Computed values

DFT-PBEsol predicts that Ba2SrMoO6 (space group Fm-3m) has a volume of 16 Å³ per atom.
DFT (r2SCAN) predicts that Ti₆P₂O (space group C2/m, #12) has an enthalpy of formation of -1.4 eV/atom.
hybrid DFT (HSE06) predicts that Cs₃AlF₆ (cesium hexafluoroaluminate) (space group I4/mmm, #139) has a calculated smallest direct gap of 7.755 eV and a reciprocal of the direction-averaged inverse hole effective mass of 3.811 m0.
MACE-MPA-0 (machine-learned potential) gives Pt₂RhFe₅ (space group P3m1, #156) (remark: without LO-TO splitting) a highest-frequency Γ mode without LO–TO splitting of 222 cm^-1.
hybrid DFT (HSE06) gives Zn₂PbSeTe₂ (space group P3m1, #156) a calculated VBM–CBM gap of 1.1 eV.
DFT-PBEsol predicts that ordered Cs₀.₇₅Na₀.₂₅Te (space group Immm, #71) has a volume of 47 Å³ per atom.
SevenNet-l3i5 (machine-learned potential) predicts that NiTiGe half-Heusler (+2.4% uniaxial strain parallel to [111]) has a strain energy Es of 3.702 meV atom⁻¹ and a uniaxial stress (tension positive) of 3.385 GPa.
r²SCAN+D3(BJ) gives Pt₂Zr₂Se₅Te₃ (space group P3m1, #156) (-2.4% (0001) biaxial strain) a strain perpendicular to the (0001) plane of 2.537 %.
WC gives B1 barium oxide a reciprocal of the direction-averaged inverse hole effective mass of 0.999 m0.
MACE-MPA-0 (machine-learned potential) predicts that Ca5In4Sn (space group P4/mmm) (remark: without LO-TO splitting) has a highest-frequency Γ mode without LO–TO splitting of 151 cm^-1.
HSE06+D3(BJ) gives C₁₂H₆N₂O₂S₂ (space group P2₁/c, #14) (external pressure of 2 GPa) (remark: doubtful) a CBM effective mass of 1.97 m0.
DFT (LDA) gives C₂₂H₈NiO₆S₁₂ (space group P2₁/c, #14) a volume of 13 Å³ per atom. Experimentally, it has a volume of 14.38 Å³/atom (290 K, diffraction).
MACE-MPA-0 (machine-learned potential) predicts that Zr₄AsSe₅ (space group C2/m, #12) has an enthalpy of formation of -1.3 eV/atom.
DFT-PBEsol gives PtAgCsF₆ (space group P312, #149) (remark: without LO-TO splitting) a highest-frequency Γ mode without LO–TO splitting of 566 cm^-1.
DFT-PBEsol gives InBi₂S₄I (space group C2/m, #12) (-1.5% (001) biaxial strain) a volume of 26 Å³ per atom.
PET-OMat-S (machine-learned potential) predicts that Cr₂TaNbC₄ (space group R3̄m, #166) has a volume of 10 Å³ per atom.
DFT-PBEsol predicts that CoPtFe₃Mn₃ (space group P4mm, #99) (remark: doubtful) has a unit-cell parameter a of 3.534 Å, a unit cell dimension c of 7.088 Å, a mass per unit volume of 11.00 g/cm^3, an average nearest-neighbor distance of 2.438 Å, a smallest first-neighbour distance of iron of 2.438 Å and a largest Fe–ligand distance in the first coordination shell of 2.592 Å.
PET-OMat-S (machine-learned potential) gives Fe₅CrSi₂ (space group I4/mmm, #139) (lattice fixed to that of CrFe₅Al₂) a c11 of 256.6 GPa, a c12 of 24.25 GPa, a c13 of 145.8 GPa, a c33 of 145.3 GPa and a c44 of 119.4 GPa.
DFT-PBEsol gives As₂O₂Te (space group I4/mmm, #139) an enthalpy of formation of -0.5 eV/atom.
GW (G0W0@PBEsol) gives NbAlF₈ (space group Amm2, #38) a reflectivity at 589 nm of 2.949 %, a real part of the complex refractive index at 589 nm of 1.415, an imaginary part of the refractive index at 589 nm of 0.000, a real part of the complex refractive index at 193 nm of 1.476 and an imaginary part of the refractive index at 193 nm of 0.000.
PET-MAD-S 1.6 (machine-learned potential) gives MoHfN₂ (space group P6̄m2, #187) (-2.25% (101̄0) biaxial strain) a strain energy Es of 15.26 meV atom⁻¹ and a mean in-plane stress (negative in compression) of -10.38 GPa.
DFT (r2SCAN) gives PdPt₂Ni₂Ru (space group P4mm, #99) (remark: doubtful) a net spin moment of 0.2 μB per atom.
HSE06+D3 gives COS (carbonyl sulfide) (space group R3m, #160) (external pressure of 0.5 GPa) (remark: without LO-TO splitting) a highest-frequency Γ mode without LO–TO splitting of 2100 cm^-1. In experiments on COS (R3m), the highest zone-centre phonon is 2004 cm⁻¹ (film, 65 K, infrared transmission at normal incidence).
r²SCAN+D3(BJ) gives W₃S₂Se₂Te₂ (space group P3m1, #156) a reciprocal of the direction-averaged inverse hole effective mass of 1.000 m0.
PET-OMAD-S (machine-learned potential) predicts that Al₇P₆Sb (space group Cm, #8) has a lowest zone-centre optic mode frequency (negative when imaginary) of 64.76 cm^-1.
optB86b-vdW gives AtIBr₂ (space group Cmc2₁, #36) a calculated smallest direct gap of 1.277 eV.
PBEsol+D3(BJ) predicts that rock salt rubidium hydride has a Hill shear modulus of 10.13 GPa, a Young's modulus (Voigt–Reuss–Hill average) of 24.58 GPa, a c11 of 35.84 GPa, a c12 of 3.53 GPa and a c44 of 7.34 GPa.
PET-OMAD-S (machine-learned potential) gives Pt₂Ta₂S₆TeSe (space group Cm, #8) a volume of 20 Å³ per atom.
r²SCAN+D3(BJ) predicts that MoSe₂ (molybdenum diselenide) (space group P6̄m2, #187) (external pressure of 2 GPa) has a volume of 20 Å³ per atom.
rev-vdW-DF2 gives beta-arsenic telluride (space group R3̄m, #166) (+2.4% uniaxial strain parallel to [0001]) a strain energy Es of 1.402 meV atom⁻¹ and a uniaxial stress (tension positive) of 0.642 GPa.
PET-OMAD-S (machine-learned potential) predicts that PbCu₂BeSe₄ (space group I4̄2m, #121) has a bulk modulus K of 61 GPa.
DD-PBE0 predicts that ZrS2 (space group R-3m) has a calculated VBM–CBM gap of 1.4 eV. Experimentally, ZrS2 (P-3m1) has a band gap of 1.82 eV.